DFT results

With PET-MAD-S 1.6 (machine-learned potential), we obtain for orthorhombic zinc zirconium oxide (Zn<sub>2</sub>ZrO<sub>4</sub>) (space group Imma, orthorhombic) a bulk elastic modulus of 156 GPa.

With SOGGA11, we obtain for monoclinic francium silver fluoride (FrAgF<sub>5</sub>) (space group C2/m, monoclinic) (remark: doubtful: it relaxed to a cell whose proportions differ from the given one's by over 8%) an enthalpy of formation of -1.48 eV per atom.

With hybrid DFT (HSE06), we obtain for W4AuSnC2 (space group P-6m2) a density of states within about 0.2 eV of the Fermi energy of 0.579 states/eV per atom.

With DFT (r2SCAN), we obtain for monoclinic calcium metavanadate (CaV<sub>2</sub>O<sub>6</sub>) (space group C2/m, monoclinic) (-1% [001] uniaxial strain) (remark: doubtful: two programs disagree under PBEsol) a volume of 14.1 Å³/atom.

Calculations on orthorhombic intermetallic YZrAg<sub>4</sub> (space group Cmmm, orthorhombic) with hybrid DFT (HSE06) (remark: doubtful: it includes the strain energy of another functional's geometry) yield an enthalpy of formation of -0.17 eV per atom.

Calculations on CsTlO2 (space group R-3m) (-0.75% biaxial strain in the (0001) plane) with DFT (r2SCAN) yield a unit-cell parameter a of 3.525 Å, a unit-cell parameter c of 20.21 Å, a ρ of 8.461 g/cc, a mean NN distance of 2.507 Å, a shortest bond length from Tl to its first coordination sphere of 2.342 Å and a maximum distance from Tl to its first-shell neighbors of 2.342 Å. In experiments on unstrained CsTlO2 (α-NaFeO2 type, R-3m), a = 3.39, c = 20.8 Å.

With DFT (PBEsol), we obtain for trigonal ordered Ca<sub>0.5</sub>Sr<sub>2.5</sub>As<sub>2</sub> (space group P-3m1, trigonal) a frequency of the lowest Γ-point optical mode (negative values denote imaginary frequencies) of 50.96 cm^-1.

With DFT (r2SCAN), we obtain for tetragonal MgLa<sub>2</sub>SiO<sub>6</sub> (space group I4/m, tetragonal) (biaxial ε<sub>∥</sub> = +1.2%, (001) plane) (remark: without LO-TO splitting) a highest optical phonon frequency at Γ of 764 cm^-1.

Calculations on anhydrous copper nitroprusside (FeCuC<sub>5</sub>N<sub>6</sub>O) (biaxial ε<sub>∥</sub> = +1.2%, (001) plane) with r²SCAN+rVV10 yield a volume of 19.7 Å³/atom.

Calculations on monoclinic Mg<sub>2</sub>Zn<sub>2</sub>S<sub>3</sub>Se (space group Pm, monoclinic) (+0.8% [010] uniaxial strain) with DFT (PBEsol) yield an energy relative to the unstrained structure of 0.282 meV atom⁻¹ and a uniaxial stress σ (positive in tension) of 0.519 GPa.

With hybrid DFT (HSE06), we obtain for Hg2Mg4SeTe5 (space group P3m1) a calculated E<sub>gap</sub> of 0.70 eV.

Calculations on zinc-blende gallium antimonide (space group F-43m, cubic) with DFT (r2SCAN) yield a volume of 28.8 Å³/atom.

Calculations on tetragonal YAlO<sub>2</sub>S (space group P4mm, tetragonal) with DFT (r2SCAN) yield a volume of 14.6 Å³/atom.

Calculations on rhombohedral potassium tantalate (KTaO<sub>3</sub>) (space group R-3, rhombohedral) with hybrid DFT (HSE06) yield a calculated direct band gap of 5.752 eV. In the lab, KTaO3 (Pm-3m) shows a smallest direct gap of 4.35 eV (single crystal, spectroscopic ellipsometry).

With vdW-DF-cx, we obtain for rhombohedral sodium zinc oxide (Na<sub>2</sub>ZnO<sub>2</sub>) (space group R-3m, rhombohedral) (remark: doubtful: it includes the strain energy of another functional's geometry) an enthalpy of formation of -1.18 eV per atom. Experiment gives Na2ZnO2 (phase not stated) a formation enthalpy of -188 kcal/mol (298 K).

With DFT (PBEsol), we obtain for monoclinic strontium chromium niobium oxide (Sr<sub>2</sub>CrNbO<sub>6</sub>) (space group C2/m, monoclinic) (remark: not the ground state) an enthalpy of formation of -2.83 eV per atom.